Calculated properties

Chevrel-phase Mo$_6$PbS$_8$ by derived from a Pourbaix diagram (r2SCAN, with tabulated energies of ions and oxides) → worst-case Pourbaix instability ΔG$_{pbx}$ normalised per molybdenum atom (pH = 0, E = −0.2 to 0.2 V) 0.65 eV
Mo$_3$Se$_4$ (space group P6$_3$/m) by derived from a Pourbaix diagram (r2SCAN, with tabulated energies of ions and oxides) → worst-case Pourbaix instability ΔG$_{pbx}$ normalised per molybdenum atom (pH = 0, E = −0.2 to 0.2 V) 0.92 eV
Mo$_3$InSe$_3$ (space group P6$_3$/m) by derived from a Pourbaix diagram (r2SCAN, with tabulated energies of ions and oxides) → worst-case Pourbaix instability ΔG$_{pbx}$ normalised per molybdenum atom (pH = 0, E = −0.2 to 0.2 V) 1.25 eV